We ran PBE on beta-Ge3N4 (P63/m) (started as P63) (remark: doubtful) and found that its ΔEf is -0.04 eV atom⁻¹. Experimentally, Ge3N4 (phase not stated) has a formation enthalpy of -61.9 kJ/mol (298 K).
We ran PET-MAD-S 1.6 (machine-learned potential) on trigonal KTlBr2 (potassium thallium bromide) (P-3m1) and found that its ΔEf is -1.57 eV atom⁻¹.
We ran r2SCAN on monoclinic Ge7C (Cm) (remark: doubtful: it includes the strain energy of another functional's geometry) and found that its ΔEf is 0.28 eV atom⁻¹.
When rhombohedral Zn2SSe (R3m) is calculated with optB88-vdW, the ΔEf is -0.83 eV atom⁻¹.
We ran SCAN on Pt2NI (P-4m2) (remark: doubtful: it includes the strain energy of another functional's geometry) and found that its ΔEf is 0.62 eV atom⁻¹.
We ran r²SCAN+rVV10 on TaSiC2 (R3m) (remark: doubtful: it includes the strain energy of another functional's geometry) and found that its ΔEf is -0.01 eV atom⁻¹.
We ran PBE on monoclinic NbBiAlLiO6 (Pm) (remark: doubtful: it includes the strain energy of another functional's geometry) and found that its ΔEf is -2.27 eV atom⁻¹.
We ran PBE+U on orthorhombic CsCoNiF6 (cesium cobalt nickel fluoride) (Imma) and found that its ΔEf is -2.51 eV atom⁻¹.
When trigonal CoCrSeTe (P3m1) is calculated with PW91 (remark: doubtful: it includes the strain energy of another functional's geometry), the ΔEf is -0.11 eV atom⁻¹.
When monoclinic CdHg5Te6 (cadmium mercury telluride) (Pm) is calculated with AM05, the ΔEf is -0.22 eV atom⁻¹.
When tetragonal Al5P2As2Sb (I-4m2) is calculated with PBE (remark: doubtful: it includes the strain energy of another functional's geometry), the ΔEf is -0.44 eV atom⁻¹.
We ran AM05 on trigonal ZrTaNb2N4 (zirconium tantalum niobium nitride) (P3m1) (remark: doubtful: it includes the strain energy of another functional's geometry) and found that its ΔEf is -1.37 eV atom⁻¹.
When BiGa3Se2Te4 (R3m) is calculated with optB88-vdW (remark: doubtful: it includes the strain energy of another functional's geometry), the ΔEf is -0.24 eV atom⁻¹.
We ran PBE+D3 on trigonal MgZnO2 (magnesium zinc oxide) (P3m1) (remark: doubtful: it includes the strain energy of another functional's geometry) and found that its ΔEf is -2.09 eV atom⁻¹.
We ran SevenNet-l3i5 (machine-learned potential) on hexagonal Mo-Ru compound MoRu (P-6m2) and found that its ΔEf is 0.04 eV atom⁻¹.
We ran revPBE on tetragonal ReMoO6 (rhenium molybdenum oxide) (P4/nmm) (remark: doubtful: it includes the strain energy of another functional's geometry) and found that its ΔEf is -1.63 eV atom⁻¹.
We ran PET-OMat-S+D3(BJ) (machine-learned potential) on BiSb3S6 (R3m) and found that its ΔEf is -0.37 eV atom⁻¹.
When HfW3Ge2Si6 (Cm) is calculated with PBEsol, the ΔEf is -0.34 eV atom⁻¹.
We ran MS2 on cubic Ag-Cu-Sn compound Ag2CuSn (Fm-3m) (remark: doubtful: it includes the strain energy of another functional's geometry) and found that its ΔEf is 0.06 eV atom⁻¹.
We ran r2SCAN on vacancy-ordered double perovskite SnRb2Cl6 and found that its ΔEf is -1.74 eV atom⁻¹. As measured, SnRb2Cl6 (Fm-3m) has a formation enthalpy of -1529 kJ/mol (powder, 298 K, solution calorimetry).
When monoclinic HfTiNb2Si4 (hafnium titanium niobium silicide) (Pm) is calculated with PET-OMat-S (machine-learned potential), the ΔEf is -0.70 eV atom⁻¹.
When cubic SnPb3Te4 (tin lead telluride) (Pm-3m) is calculated with PBE+rVV10L, the ΔEf is -0.37 eV atom⁻¹.
We ran MACE-MPA-0 (machine-learned potential) on Ga2InBN4 (Cm) and found that its ΔEf is -0.20 eV atom⁻¹.
We ran PBE+U on monoclinic FeMn2Pb2O8 (iron manganese lead oxide) (P2_1/m) and found that its ΔEf is -1.46 eV atom⁻¹.